When W2VSe4Te2 in P3m1 is calculated with mBEEF, the net spin moment is 0.11 μB per atom.
We ran r2SCAN meta-GGA on monoclinic Si7C in Pm (+3% (100) biaxial strain) and found that its calculated band-gap energy is 0.00 eV.
We ran DFT-LDA on 2H-NbS2 (+1.5% uniaxial strain parallel to [1-100]) and found that its average DOS within approximately ±0.2 eV of the Fermi level is 0.871 states/eV per atom, its elastic strain energy is 2.255 meV/atom and its axial stress under uniaxial loading (tensile positive) is 2.654 GPa.
When orthorhombic TaSi2 in Pnma (with the lattice vectors of MoSi2) is calculated with r2SCAN meta-GGA, the average DOS within approximately ±0.4 eV of the Fermi level is 0.403 states/eV per atom.
We ran DFT (PBEsol) on hexagonal Ga2Se3 in P61 (-0.5% (10-10) biaxial strain) and found that its me* is 0.12 m_0.
We ran r2SCAN meta-GGA on tetragonal Y5SiS4 in I4/m and found that its formation energy per atom is -2.07 eV/atom.
When C15H10O2 (P-1) at ambient pressure is measured, the volume is 9.78 Å³/atom (296 K, diffraction). We ran BEEF-vdW on triclinic C15H10O2 in P-1 (pressurized to 1 GPa) and found that its average volume per atom is 9.7 A^3/atom.
We ran HISS+SOC on rhombohedral BiAsS3 in R3m (with the lattice vectors of BiAsSe3) and found that its calculated band-gap energy is 1.12 eV.
When trigonal SrRuFeO6 in P-31m is calculated with revTPSS (remark: not the ground state; doubtful: it includes the strain energy of another functional's geometry), the formation energy per atom is -1.44 eV/atom.
We ran r2SCAN meta-GGA on orthorhombic LiMnPO in Pmma and found that its formation energy per atom is -1.34 eV/atom.
When Pt2Ir3Al5 in P4/mmm is calculated with rSCAN, the average DOS within approximately ±0.2 eV of the Fermi level is 0.205 states/eV per atom.
When AuGaSTe in P3m1 is calculated with HSE06+D3(BJ), the calculated band-gap energy is 0.00 eV.